DFT results

At the DFT-LDA level, Pb4 S3 Se5 [Cm, no. 8] shows a calculated electronic band gap of 0.00 eV.
Experimentally, unstrained V2O3 (R-3c) has a volume of 9.88 Å³/atom (diffraction). At the hybrid DFT (HSE06) level, corundum-type V2O3 (+0.8% [0001] uniaxial strain) shows an atomic volume of 10.1 Å³/atom.
According to B1WC, Cs4 Sb2 Zn1 [R-3m, no. 166] has a calculated min. direct gap of 1.943 eV.
At the DFT (r2SCAN) level, Al1 Cu1 V1 [I4mm, no. 107] (with the lattice vectors of TaCuAl) shows a mean nearest-neighbour (NN) spacing of 2.643 Å and an average of the 12 shortest interatomic distances from the V site of 2.778 Å.
At the OFR2 level, Cd1 F6 In2 Mn1 [Fm-3m, no. 225] (remark: not the ground state) shows a magnetic moment of 0.50 μB per atom.
At the DFT (r2SCAN) level, Cd2 S3 Se1 Zn2 [Cmm2, no. 35] (+3.6% [010] uniaxial strain) shows an atomic volume of 23.4 Å³/atom.
According to rev-vdW-DF2, Al1 Au1 Li1 Sc1 [F-43m, no. 216] has an atomic volume of 16.4 Å³/atom.
According to hybrid DFT (HSE06), MgCd7SSe7 [P3m1] (-0.5% biaxial strain in the (0001) plane) has a lattice parameter a of 4.289 Å, a unit-cell edge length c of 28.19 Å, a volumetric mass density of 5.163 g/cm3, a mean nearest-neighbour (NN) spacing of 2.617 Å, a shortest Se nearest-neighbour distance of 2.583 Å and a longest center-to-vertex distance in the Se coordination polyhedron of 2.666 Å.
According to WC, Al1 Lu2 Pt2 [Immm, no. 71] has a D(E) averaged from about 0.2 eV below to about 0.2 eV above E_F of 0.628 states/eV per atom.
At the DFT (PBEsol) level, Al1 Be1 In1 Se3 Te1 [P1, no. 1] shows a formation energy of -0.60 eV/atom.
At the DFT (r2SCAN) level, YZn3Ru2 [Cmmm] shows a D(E) averaged from about 0.2 eV below to about 0.2 eV above E_F of 0.646 states/eV per atom.
According to DD-RSH-CAM, F6 Ga1 Lu1 [R-3, no. 148] has a calculated electronic band gap of 13.70 eV.
At the hybrid DFT (HSE06) level, Bi1 Cu3 Se4 [C2/m, no. 12] shows a calculated electronic band gap of 0.00 eV.
At the DFT (PBEsol) level, Bi1 Ga1 Se2 [C2/m, no. 12] shows a highest Γ-point phonon frequency of the simulation cell of 134.7 1/cm.
According to PET-MAD-S 1.6 (machine-learned potential), Ba2 Ca1 Sb2 Sc1 [P-4m2, no. 115] has an atomic volume of 34.8 Å³/atom.
At the hybrid DFT (HSE06) level, Co1 Ni4 Pd1 [F-43m, no. 216] (remark: doubtful) shows an atomic volume of 12.6 Å³/atom.